Calculated properties

SnSr$_{3}$N$_{3}$ (#148) was studied in r²SCAN, where its lattice thermal conductivity along a at 300 K by the Boltzmann equation in r2SCAN equals 3.64 W/(m K), its lattice thermal conductivity along b at 300 K by the Boltzmann equation in r2SCAN equals 3.64 W/(m K), its lattice thermal conductivity along c at 300 K by the Boltzmann equation in r2SCAN equals 3.14 W/(m K), its free path beyond which half of the heat is carried at 300 K by the Boltzmann equation in r2SCAN equals 50.9 nm, its mean lattice thermal conductivity with one isotope of each element at 300 K by the Boltzmann equation in r2SCAN equals 3.49 W/(m K) and its share of the heat-carrying phonons' scattering that is by four-phonon collisions at 300 K by the Boltzmann equation in r2SCAN equals 7.2 %.

MgCd3Se4 (P-43m) was studied in r²SCAN, where its lattice thermal conductivity along a at 300 K by the Boltzmann equation in r2SCAN equals 5.31 W/(m K), its lattice thermal conductivity along b at 300 K by the Boltzmann equation in r2SCAN equals 5.31 W/(m K), its lattice thermal conductivity along c at 300 K by the Boltzmann equation in r2SCAN equals 5.31 W/(m K), its free path beyond which half of the heat is carried at 300 K by the Boltzmann equation in r2SCAN equals 122.1 nm, its mean lattice thermal conductivity with one isotope of each element at 300 K by the Boltzmann equation in r2SCAN equals 5.40 W/(m K) and its share of the heat-carrying phonons' scattering that is by four-phonon collisions at 300 K by the Boltzmann equation in r2SCAN equals 24.0 %.

In experiments on BaGa2GeS6 (R3), the thermal conductivity is 0.91 W/(m K) (in the basal plane, 298 K) and the thermal conductivity is 1.1 W/(m K) (along c, 298 K). BaGa2GeS6 (P1) was studied in r²SCAN, where its lattice thermal conductivity along a at 300 K by the Boltzmann equation in r2SCAN equals 0.94 W/(m K), its lattice thermal conductivity along b at 300 K by the Boltzmann equation in r2SCAN equals 0.94 W/(m K), its lattice thermal conductivity along c at 300 K by the Boltzmann equation in r2SCAN equals 0.90 W/(m K), its free path beyond which half of the heat is carried at 300 K by the Boltzmann equation in r2SCAN equals 17.1 nm, its mean lattice thermal conductivity with one isotope of each element at 300 K by the Boltzmann equation in r2SCAN equals 0.95 W/(m K) and its share of the heat-carrying phonons' scattering that is by four-phonon collisions at 300 K by the Boltzmann equation in r2SCAN equals 14.3 %.

Sc2UO6 (P42/mnm) was studied in r²SCAN, where its lattice thermal conductivity along a at 300 K by the Boltzmann equation in r2SCAN equals 8.98 W/(m K), its lattice thermal conductivity along b at 300 K by the Boltzmann equation in r2SCAN equals 8.98 W/(m K), its lattice thermal conductivity along c at 300 K by the Boltzmann equation in r2SCAN equals 8.52 W/(m K), its free path beyond which half of the heat is carried at 300 K by the Boltzmann equation in r2SCAN equals 33.6 nm, its mean lattice thermal conductivity with one isotope of each element at 300 K by the Boltzmann equation in r2SCAN equals 8.83 W/(m K) and its share of the heat-carrying phonons' scattering that is by four-phonon collisions at 300 K by the Boltzmann equation in r2SCAN equals 4.5 %.

Within r²SCAN+rVV10, ordered GaTe$_{0.25}$Se$_{0.75}$ (#186) is found to have a lattice thermal conductivity along a at 300 K by the Boltzmann equation in r2SCAN of 18.13 W/(m K), a lattice thermal conductivity along b at 300 K by the Boltzmann equation in r2SCAN of 18.13 W/(m K), a lattice thermal conductivity along c at 300 K by the Boltzmann equation in r2SCAN of 0.82 W/(m K), a free path beyond which half of the heat is carried at 300 K by the Boltzmann equation in r2SCAN of 109.9 nm, a mean lattice thermal conductivity with one isotope of each element at 300 K by the Boltzmann equation in r2SCAN of 12.94 W/(m K) and a share of the heat-carrying phonons' scattering that is by four-phonon collisions at 300 K by the Boltzmann equation in r2SCAN of 8.1 %.

CaSnI4 (C2/m) was studied in r²SCAN+rVV10, where its lattice thermal conductivity along a at 300 K by the Boltzmann equation in r2SCAN equals 0.57 W/(m K), its lattice thermal conductivity along b at 300 K by the Boltzmann equation in r2SCAN equals 1.49 W/(m K), its lattice thermal conductivity along c at 300 K by the Boltzmann equation in r2SCAN equals 1.18 W/(m K), its free path beyond which half of the heat is carried at 300 K by the Boltzmann equation in r2SCAN equals 11.3 nm, its mean lattice thermal conductivity with one isotope of each element at 300 K by the Boltzmann equation in r2SCAN equals 1.03 W/(m K) and its share of the heat-carrying phonons' scattering that is by four-phonon collisions at 300 K by the Boltzmann equation in r2SCAN equals 16.8 %.

Within r²SCAN+rVV10, TlSe-type TlInS2 (I4/mcm) is found to have a lattice thermal conductivity along a at 300 K by the Boltzmann equation in r2SCAN of 0.41 W/(m K), a lattice thermal conductivity along b at 300 K by the Boltzmann equation in r2SCAN of 0.41 W/(m K), a lattice thermal conductivity along c at 300 K by the Boltzmann equation in r2SCAN of 2.07 W/(m K), a free path beyond which half of the heat is carried at 300 K by the Boltzmann equation in r2SCAN of 5.0 nm, a mean lattice thermal conductivity with one isotope of each element at 300 K by the Boltzmann equation in r2SCAN of 0.96 W/(m K) and a share of the heat-carrying phonons' scattering that is by four-phonon collisions at 300 K by the Boltzmann equation in r2SCAN of 36.6 %.

CrSbO$_{4}$ (#109) was studied in r²SCAN (remark: without scattering by spins), where its lattice thermal conductivity along a at 300 K by the Boltzmann equation in r2SCAN equals 35.36 W/(m K), its lattice thermal conductivity along b at 300 K by the Boltzmann equation in r2SCAN equals 35.36 W/(m K), its lattice thermal conductivity along c at 300 K by the Boltzmann equation in r2SCAN equals 45.01 W/(m K), its mean lattice thermal conductivity with one isotope of each element at 300 K by the Boltzmann equation in r2SCAN equals 39.01 W/(m K) and its lattice thermal conductivity in its best direction at 300 K by the Boltzmann equation in r2SCAN equals 45.01 W/(m K).

orthorhombic MgGeN$_{2}$ (#33) was studied in r²SCAN, where its lattice thermal conductivity along a at 300 K by the Boltzmann equation in r2SCAN equals 62.63 W/(m K), its lattice thermal conductivity along b at 300 K by the Boltzmann equation in r2SCAN equals 66.15 W/(m K), its lattice thermal conductivity along c at 300 K by the Boltzmann equation in r2SCAN equals 67.66 W/(m K), its free path beyond which half of the heat is carried at 300 K by the Boltzmann equation in r2SCAN equals 281.6 nm, its mean lattice thermal conductivity with one isotope of each element at 300 K by the Boltzmann equation in r2SCAN equals 72.29 W/(m K) and its share of the heat-carrying phonons' scattering that is by four-phonon collisions at 300 K by the Boltzmann equation in r2SCAN equals 2.0 %.

Within r²SCAN+rVV10, ScGeTe$_{4}$ (#36) (remark: without scattering by electrons; metallic, and in good metals electrons carry most of the heat; the lattice part leaves out scattering by electrons, so may be too high) is found to have a lattice thermal conductivity along a at 300 K by the Boltzmann equation in r2SCAN of 3.76 W/(m K), a lattice thermal conductivity along b at 300 K by the Boltzmann equation in r2SCAN of 0.61 W/(m K), a lattice thermal conductivity along c at 300 K by the Boltzmann equation in r2SCAN of 1.19 W/(m K), a mean lattice thermal conductivity with one isotope of each element at 300 K by the Boltzmann equation in r2SCAN of 1.89 W/(m K) and a lattice thermal conductivity in its best direction at 300 K by the Boltzmann equation in r2SCAN of 3.76 W/(m K).

Within r²SCAN, painite (CaAl$_{9}$ZrO$_{18}$B) is found to have a lattice thermal conductivity along a at 300 K by the Boltzmann equation in r2SCAN of 5.43 W/(m K), a lattice thermal conductivity along b at 300 K by the Boltzmann equation in r2SCAN of 5.43 W/(m K), a lattice thermal conductivity along c at 300 K by the Boltzmann equation in r2SCAN of 8.46 W/(m K), a free path beyond which half of the heat is carried at 300 K by the Boltzmann equation in r2SCAN of 30.0 nm, a mean lattice thermal conductivity with one isotope of each element at 300 K by the Boltzmann equation in r2SCAN of 6.55 W/(m K) and a share of the heat-carrying phonons' scattering that is by four-phonon collisions at 300 K by the Boltzmann equation in r2SCAN of 3.8 %.

TmCrB₄ (Pbam, no. 55) was studied in r²SCAN (remark: without scattering by electrons or spins; metallic, and in good metals electrons carry most of the heat; the lattice part leaves out scattering by electrons, so may be too high), where its lattice thermal conductivity along a at 300 K by the Boltzmann equation in r2SCAN equals 45.30 W/(m K), its lattice thermal conductivity along b at 300 K by the Boltzmann equation in r2SCAN equals 42.40 W/(m K), its lattice thermal conductivity along c at 300 K by the Boltzmann equation in r2SCAN equals 54.86 W/(m K), its mean lattice thermal conductivity with one isotope of each element at 300 K by the Boltzmann equation in r2SCAN equals 49.21 W/(m K) and its lattice thermal conductivity in its best direction at 300 K by the Boltzmann equation in r2SCAN equals 54.86 W/(m K).

Cu$_{2}$BaGeS$_{4}$ (#152) was studied in r²SCAN, where its lattice thermal conductivity along a at 300 K by the Boltzmann equation in r2SCAN equals 1.86 W/(m K), its lattice thermal conductivity along b at 300 K by the Boltzmann equation in r2SCAN equals 1.86 W/(m K), its lattice thermal conductivity along c at 300 K by the Boltzmann equation in r2SCAN equals 1.73 W/(m K), its free path beyond which half of the heat is carried at 300 K by the Boltzmann equation in r2SCAN equals 58.5 nm, its mean lattice thermal conductivity with one isotope of each element at 300 K by the Boltzmann equation in r2SCAN equals 1.82 W/(m K) and its share of the heat-carrying phonons' scattering that is by four-phonon collisions at 300 K by the Boltzmann equation in r2SCAN equals 7.7 %.

Sr3Al3Ge2SbO14 (P321) was studied in r²SCAN, where its lattice thermal conductivity along a at 300 K by the Boltzmann equation in r2SCAN equals 2.05 W/(m K), its lattice thermal conductivity along b at 300 K by the Boltzmann equation in r2SCAN equals 2.05 W/(m K), its lattice thermal conductivity along c at 300 K by the Boltzmann equation in r2SCAN equals 3.06 W/(m K), its free path beyond which half of the heat is carried at 300 K by the Boltzmann equation in r2SCAN equals 14.2 nm, its mean lattice thermal conductivity with one isotope of each element at 300 K by the Boltzmann equation in r2SCAN equals 2.41 W/(m K) and its share of the heat-carrying phonons' scattering that is by four-phonon collisions at 300 K by the Boltzmann equation in r2SCAN equals 15.0 %.

Within r²SCAN+rVV10, chalcopyrite GaLiTe$_{2}$ (#122) is found to have a lattice thermal conductivity along a at 300 K by the Boltzmann equation in r2SCAN of 5.28 W/(m K), a lattice thermal conductivity along b at 300 K by the Boltzmann equation in r2SCAN of 5.28 W/(m K), a lattice thermal conductivity along c at 300 K by the Boltzmann equation in r2SCAN of 7.19 W/(m K), a free path beyond which half of the heat is carried at 300 K by the Boltzmann equation in r2SCAN of 104.6 nm, a mean lattice thermal conductivity with one isotope of each element at 300 K by the Boltzmann equation in r2SCAN of 6.09 W/(m K) and a share of the heat-carrying phonons' scattering that is by four-phonon collisions at 300 K by the Boltzmann equation in r2SCAN of 19.6 %.

HgZn3Se4 (Pmn21) was studied in r²SCAN+rVV10, where its lattice thermal conductivity along a at 300 K by the Boltzmann equation in r2SCAN equals 2.83 W/(m K), its lattice thermal conductivity along b at 300 K by the Boltzmann equation in r2SCAN equals 2.27 W/(m K), its lattice thermal conductivity along c at 300 K by the Boltzmann equation in r2SCAN equals 2.83 W/(m K), its free path beyond which half of the heat is carried at 300 K by the Boltzmann equation in r2SCAN equals 59.4 nm, its mean lattice thermal conductivity with one isotope of each element at 300 K by the Boltzmann equation in r2SCAN equals 2.68 W/(m K) and its share of the heat-carrying phonons' scattering that is by four-phonon collisions at 300 K by the Boltzmann equation in r2SCAN equals 19.4 %.

Within r²SCAN, Li2PbGeO4 (I-42m) is found to have a lattice thermal conductivity along a at 300 K by the Boltzmann equation in r2SCAN of 2.71 W/(m K), a lattice thermal conductivity along b at 300 K by the Boltzmann equation in r2SCAN of 2.71 W/(m K), a lattice thermal conductivity along c at 300 K by the Boltzmann equation in r2SCAN of 1.92 W/(m K), a free path beyond which half of the heat is carried at 300 K by the Boltzmann equation in r2SCAN of 4.3 nm, a mean lattice thermal conductivity with one isotope of each element at 300 K by the Boltzmann equation in r2SCAN of 2.46 W/(m K) and a share of the heat-carrying phonons' scattering that is by four-phonon collisions at 300 K by the Boltzmann equation in r2SCAN of 13.0 %.

K₂ZnTe₂ (Ibam, no. 72) was studied in r²SCAN+rVV10, where its lattice thermal conductivity along a at 300 K by the Boltzmann equation in r2SCAN equals 0.96 W/(m K), its lattice thermal conductivity along b at 300 K by the Boltzmann equation in r2SCAN equals 0.76 W/(m K), its lattice thermal conductivity along c at 300 K by the Boltzmann equation in r2SCAN equals 1.63 W/(m K), its free path beyond which half of the heat is carried at 300 K by the Boltzmann equation in r2SCAN equals 18.8 nm, its mean lattice thermal conductivity with one isotope of each element at 300 K by the Boltzmann equation in r2SCAN equals 1.12 W/(m K) and its share of the heat-carrying phonons' scattering that is by four-phonon collisions at 300 K by the Boltzmann equation in r2SCAN equals 9.2 %.

NbLi$_{5}$O$_{5}$ (#12) was studied in r²SCAN, where its lattice thermal conductivity along a at 300 K by the Boltzmann equation in r2SCAN equals 2.57 W/(m K), its lattice thermal conductivity along b at 300 K by the Boltzmann equation in r2SCAN equals 6.38 W/(m K), its lattice thermal conductivity along c at 300 K by the Boltzmann equation in r2SCAN equals 2.86 W/(m K), its free path beyond which half of the heat is carried at 300 K by the Boltzmann equation in r2SCAN equals 7.4 nm, its mean lattice thermal conductivity with one isotope of each element at 300 K by the Boltzmann equation in r2SCAN equals 3.96 W/(m K) and its share of the heat-carrying phonons' scattering that is by four-phonon collisions at 300 K by the Boltzmann equation in r2SCAN equals 18.6 %.

Within r²SCAN+rVV10, BiSb (R3m) (remark: without scattering by electrons) is found to have a lattice thermal conductivity along a at 300 K by the Boltzmann equation in r2SCAN of 5.40 W/(m K), a lattice thermal conductivity along b at 300 K by the Boltzmann equation in r2SCAN of 5.40 W/(m K), a lattice thermal conductivity along c at 300 K by the Boltzmann equation in r2SCAN of 3.12 W/(m K), a mean lattice thermal conductivity with one isotope of each element at 300 K by the Boltzmann equation in r2SCAN of 4.66 W/(m K) and a lattice thermal conductivity in its best direction at 300 K by the Boltzmann equation in r2SCAN of 5.40 W/(m K).

When ZnSnAsP (alloy, I-42d) is measured, the thermal conductivity is 2.3 W/(m K) (300 K, flash thermal diffusivity). Within r²SCAN+rVV10, ZnSnAsP (I212121) is found to have a lattice thermal conductivity along a at 300 K by the Boltzmann equation in r2SCAN of 24.48 W/(m K), a lattice thermal conductivity along b at 300 K by the Boltzmann equation in r2SCAN of 25.81 W/(m K), a lattice thermal conductivity along c at 300 K by the Boltzmann equation in r2SCAN of 23.29 W/(m K), a free path beyond which half of the heat is carried at 300 K by the Boltzmann equation in r2SCAN of 713.8 nm, a mean lattice thermal conductivity with one isotope of each element at 300 K by the Boltzmann equation in r2SCAN of 25.38 W/(m K) and a share of the heat-carrying phonons' scattering that is by four-phonon collisions in r2SCAN with dispersion forces at 300 K of 11.7 %.

Within r²SCAN+rVV10, Al$_{4}$CdAs$_{4}$Se (#160) is found to have a lattice thermal conductivity along a at 300 K by the Boltzmann equation in r2SCAN of 20.38 W/(m K), a lattice thermal conductivity along b at 300 K by the Boltzmann equation in r2SCAN of 20.38 W/(m K), a lattice thermal conductivity along c at 300 K by the Boltzmann equation in r2SCAN of 5.26 W/(m K), a free path beyond which half of the heat is carried at 300 K by the Boltzmann equation in r2SCAN of 72.8 nm, a mean lattice thermal conductivity with one isotope of each element at 300 K by the Boltzmann equation in r2SCAN of 15.47 W/(m K) and a share of the heat-carrying phonons' scattering that is by four-phonon collisions at 300 K by the Boltzmann equation in r2SCAN of 17.4 %.

Mg2Pb2AsP3 (C2) was studied in r²SCAN+rVV10, where its lattice thermal conductivity along a at 300 K by the Boltzmann equation in r2SCAN equals 9.18 W/(m K), its lattice thermal conductivity along b at 300 K by the Boltzmann equation in r2SCAN equals 7.65 W/(m K), its lattice thermal conductivity along c at 300 K by the Boltzmann equation in r2SCAN equals 8.84 W/(m K), its free path beyond which half of the heat is carried at 300 K by the Boltzmann equation in r2SCAN equals 221.3 nm, its mean lattice thermal conductivity with one isotope of each element at 300 K by the Boltzmann equation in r2SCAN equals 8.59 W/(m K) and its share of the heat-carrying phonons' scattering that is by four-phonon collisions at 300 K by the Boltzmann equation in r2SCAN equals 11.0 %.

Al$_{2}$Ti$_{5}$CN$_{2}$ (#166) was studied in r²SCAN (remark: without scattering by electrons; metallic, and in good metals electrons carry most of the heat; the lattice part leaves out scattering by electrons, so may be too high), where its lattice thermal conductivity along a at 300 K by the Boltzmann equation in r2SCAN equals 33.51 W/(m K), its lattice thermal conductivity along b at 300 K by the Boltzmann equation in r2SCAN equals 33.51 W/(m K), its lattice thermal conductivity along c at 300 K by the Boltzmann equation in r2SCAN equals 13.46 W/(m K), its mean lattice thermal conductivity with one isotope of each element at 300 K by the Boltzmann equation in r2SCAN equals 28.61 W/(m K) and its lattice thermal conductivity in its best direction at 300 K by the Boltzmann equation in r2SCAN equals 33.51 W/(m K).